Simulation summary

HSEsol+SOC run on Sn2Ge9Pb [P3m1, #156] finished: volume per atom = 25.5 A^3/atom
AM05 run on BaAlGaO4 [Cc, #9] finished: volume per atom = 15.3 A^3/atom
GAM run on Hf8CoRhZn2 [I4/mmm, #139] finished: volume per atom = 19.3 A^3/atom
HSE06 run on GaAl2B2N5 [Cm, #8] finished: volume per atom = 8.6 A^3/atom
rVV10 run on SrZnAsI [R-3m, #166] finished: volume per atom = 30.5 A^3/atom
r²SCAN run on Y2O [P63mc] finished: volume per atom = 20.6 A^3/atom
PBEsol run on Nb4Cu [Fmmm, #69] finished: volume per atom = 16.4 A^3/atom
MACE-MPA-0 (machine-learned potential) run on BSi2As [I-42d, #122], +0.75% biaxial strain in the (001) plane finished: volume per atom = 16.3 A^3/atom
revPBE0 run on TlCaRhI6 [P312, #149] finished: volume per atom = 44.4 A^3/atom
TM run on Sr2CaPt3Si6 [C2/m, #12] finished: volume per atom = 19.7 A^3/atom
SOGGA11 run on Ir2GeSb [Pmc21, #26] finished: volume per atom = 17.6 A^3/atom
r²SCAN run on KNa2As [Fm-3m, #225] finished: volume per atom = 24.5 A^3/atom
HISS+SOC run on BaPtSb2 [P2/m] finished: volume per atom = 29.5 A^3/atom
MACE-MPA-0 (machine-learned potential) run on lutetium orthotantalate [I-4m2, #119] finished: volume per atom = 14.5 A^3/atom; vs expt.: LuTaO4 (P2/c): volume 11.92 Å³/atom (diffraction)
BEEF-vdW run on RbKHgSe [I-4m2] finished: volume per atom = 36.6 A^3/atom
PET-MAD-S 1.6 (machine-learned potential) run on molybdenum dinitride [P-6m2, #187] finished: volume per atom = 9.3 A^3/atom
r²SCAN run on Cs3ClI2 [P-3m1, #164] finished: volume per atom = 53.0 A^3/atom
r²SCAN run on SnCd4Se5 [I-4, #82] finished: volume per atom = 30.5 A^3/atom
HSE06 run on RhPtCu2Te8 [C2/m, #12] finished: volume per atom = 25.3 A^3/atom
HSE06 run on InAl5AsSb5 [P3m1, #156], at 3 GPa finished: volume per atom = 27.8 A^3/atom
PBEsol run on Ga3Al4Sb7 [I-4m2, #119] finished: volume per atom = 28.9 A^3/atom
r²SCAN run on Ba2PbF6 [Immm, #71], +1.6% biaxial strain in the (010) plane finished: volume per atom = 19.2 A^3/atom
r²SCAN run on BaMoSe4 [I41/a, #88] finished: volume per atom = 32.5 A^3/atom
r²SCAN run on Cd2HgS3 [P63mc, #186] finished: volume per atom = 25.6 A^3/atom